How well do first-principles methods describe C6H5IO (P212121)?

Volume
- expt.: 12.66 Å³/atom (208 K, diffraction)
- calculated, r2SCAN+rVV10: 12.02 Å³/atom